DFT results

Compound & Space group & System & Theory & Remark & Result & experiment \\
\hline
SnSi2Ge3(11-20) surface & P3m1 & 6.1 Å film, hydrogen-capped & GGA-PBE & - & ionization energy 4.60 eV & - \\
rock-salt tantalum(IV) carbide(110) surface & - & 6.3 Å film & r2SCAN+rVV10 & - & calculated E_gap 0.00 eV & - \\
CdZnSSe(11-20) surface & P3m1 & 8.2 Å film & HSE06@PBE & - & calculated E_gap 2.66 eV & Cd0.5Zn0.5S0.5Se0.5 (wurtzite, P63mc): band gap 2.45 eV (film, 300 K, optical transmission) \\
zinc-blende InP & F-43m & - & MACE-MPA-0+D3(BJ) (machine-learned potential) & - & arithmetic mean of the Voigt and Reuss shear moduli 28.29 GPa; Young's modulus E in the Hill approximation 75.06 GPa; elastic constant C11 94.73 GPa; elastic constant C12 60.80 GPa; elastic constant C44 39.86 GPa; polycrystalline Poisson's ratio ν (Hill average) 0.327 & shear modulus 34 GPa, Young's modulus 89 GPa, C11 102.2 GPa (zinc-blende, single crystal, 298 K, average of three measurements, ultrasound velocity), C12 57.6 GPa (cubic ZnS structure), C44 44.2 GPa (zinc-blende, single crystal, 298 K, average of three measurements, ultrasound velocity), Poisson's ratio 0.369 (zincblende, 300 K, stress and strain within {111} plane; derived from measured elastic constants, ultrasonic wave velocity) \\
ordered W0.5Mo0.5Si2(010) surface & Cmmm & 7.9 Å film & GGA-PBE & - & surface energy per unit area 2.34 J/m^2 & - \\
HgBrI & P-4m2 & - & r2SCAN+D4 & doubtful: it includes the strain energy of another functional's geometry & formation enthalpy -0.62 eV/atom & - \\
tantalum monoboride & Fm-3m & neutral tantalum vacancy defect, 32-atom cell & GGA-PBEsol & - & electronic density of states near the Fermi level (within about 0.4 eV) 0.212 states/eV per atom & - \\
PdNiGe & P4/nmm & (100) surface, 3.6 Å film & GGA-PBE & - & surface energy per unit area 1.40 J/m^2 & - \\
beta-indium(II) selenide & - & two-dimensional crystal, 1 layer & r2SCAN+D3(BJ)-ATM+SOC & - & cleavage energy 0.21 J/m^2 & - \\
HfZr & P-6m2 & - & GGA-PBEsol & - & mean atomic volume 22.0 Å³/atom & - \\
4H-carborundum & - & substitutional nitrogen on the carbon site (site 2 of 2), 25% N & GGA-PBE & - & calculated largest spacing between adjacent energy levels near the Fermi level 1.392 eV; calculated energy gap between occupied and unoccupied states 0.000 eV & undoped SiC (4H, P63mc): band gap 3.25 eV (300 K) \\
Na3BiO4 & P2/c & - & GGA-PBE & - & a 5.952 angstrom; lattice parameter b 6.792 angstrom; lattice constant c 5.756 angstrom; density 5.193 g cm⁻³; mean nearest-neighbor separation 2.221 angstrom; interaxial angle β in the conventional cell 110.0 degrees & a = 5.871, b = 6.696 Å (diffraction, on the paper's own axes) \\
RuIr2NiSi8 & P2/m & - & r²SCAN & - & mean atomic volume 14.6 Å³/atom & - \\
alpha-elemental iron(111) surface & - & 4.9 Å film & PW91 & - & electronic density of states near the Fermi level (within about 0.2 eV) 0.951 states/eV per atom; near-E_F spin polarization -67.54 %; largest single-site spin moment (m_max) 3.057 Bohr magnetons & - \\
ordered Hf0.5Zr0.5N(11-20) surface & P-6m2 & 6.3 Å film & optB88-vdW & - & work function φ 3.96 eV & - \\
KY2CuS4 & Cmcm & - & PET-OMAD-S (machine-learned potential) & - & formation enthalpy -1.73 eV/atom & - \\